Task: estimate the GGA-PBE result for CaMn2Sb2 (P-3m1, #164) (at 6 GPa).
Answer: volume 23 Å³ per atom

In experiments on unstrained SrTiO3 (Pm-3m), the volume is 11.91 Å³/atom (diffraction).
Q: What does rigid-ion Morse (force field) give for cubic strontium titanate (Pm-3m, #221) (+3% uniaxial strain along [001])?
A: The volume is 12 Å³ per atom.

Experimentally, unstrained AgNiO2 (R-3m) has a volume of 11.45 Å³/atom (diffraction).
Task: estimate the GGA-PBE result for 3R-AgNiO2 (R-3m) (-2.4% uniaxial strain along [11-20]).
Answer: volume 12 Å³ per atom

Q: What does LDA give for ordered In0.5Ga0.5P0.75Sb0.25 (Amm2, #38) (-2.4% uniaxial strain along [100])?
A: The volume is 24 Å³ per atom.

Q: What does MACE-MPA-0 (machine-learned potential) give for Pb2TiMnO6 (P4/mmm, #123)?
A: The volume is 12 Å³ per atom.

Task: estimate the r²SCAN result for TiNbN2 (I41/amd, #141).
Answer: volume 10 Å³ per atom

When TlNiO3 (P21/c) is measured, the volume is 10.66 Å³/atom (diffraction).
Task: estimate the PBE+U result for thallium nickelate (Pnma, #62).
Answer: volume 11 Å³ per atom

When unstrained Cr2AgTe4 (Fd-3m) is measured, the volume is 26.25 Å³/atom (diffraction).
Task: estimate the PET-OMat-S (machine-learned potential) result for Cr2AgTe4 (Fd-3m, #227) (+0.5% biaxial strain in the (001) plane).
Answer: volume 27 Å³ per atom

Task: estimate the PET-OMAD-S (machine-learned potential) result for In3As2Sb (Cm).
Answer: volume 30 Å³ per atom

Q: What does GGA-PBEsol give for LuYOsMg (F-43m) (-0.8% uniaxial strain along [110])?
A: The volume is 21 Å³ per atom.

When ZnTe (P63mc) is measured, the volume is 27.59 Å³/atom (diffraction).
Task: estimate the Stillinger-Weber (force field) result for wurtzite zinc telluride.
Answer: volume 28 Å³ per atom

Q: What does PET-OMAD-S (machine-learned potential) give for Al3Ta3N8 (P-6) (at 15 GPa)?
A: The volume is 13 Å³ per atom.

In the lab, InAs (F-43m) shows a volume of 27.79 Å³/atom (diffraction).
Q: What does GFN1-xTB (tight binding) give for wurtzite indium arsenide (P63mc, #186)?
A: The volume is 28 Å³ per atom.

Task: estimate the GGA-PBE result for TbMn9In2 (P63/mmc, #194).
Answer: volume 15 Å³ per atom

Task: estimate the PET-OMat-S (machine-learned potential) result for VTaO4 (Cmc21, #36).
Answer: volume 13 Å³ per atom

Task: estimate the GGA-PBE result for ZrWS2 (Pmm2, #25).
Answer: volume 16 Å³ per atom

Experiment gives unstrained CuP2 (P21/c) a volume of 16.14 Å³/atom (diffraction).
Q: What does PET-OMAD-S+D3(BJ) (machine-learned potential) give for CuP2 (P21/c) (+2.4% uniaxial strain along [010])?
A: The volume is 15 Å³ per atom.

Q: What does LDA give for NbSiCSn (P3m1, #156)?
A: The volume is 16 Å³ per atom.

Task: estimate the LDA result for tetragonal tin monophosphide.
Answer: volume 21 Å³ per atom

Q: What does PET-OMAD-S (machine-learned potential) give for KLiH2S2 (P-4m2) (at 8 GPa)?
A: The volume is 14 Å³ per atom.

Q: What does GGA-PBE give for Pt2MnGa (Fm-3m, #225)?
A: The volume is 15 Å³ per atom.

In the lab, Ti (P63/mmc) shows a volume of 17.66 Å³/atom (diffraction).
Q: What does PET-OMat-S (machine-learned potential) give for titanium (Fm-3m, #225)?
A: The volume is 17 Å³ per atom.

Experiment gives SrO (Fm-3m) a volume of 14.99 Å³/atom (diffraction).
Q: What does MACE-MPA-0 (machine-learned potential) give for strontium oxide (P63/mmc, #194) (started as wurtzite)?
A: The volume is 21 Å³ per atom.

Q: What does GGA-PBE give for Sc2GaBi3 (P-6m2, #187) (-1.5% biaxial strain in the (11-20) plane)?
A: The volume is 29 Å³ per atom.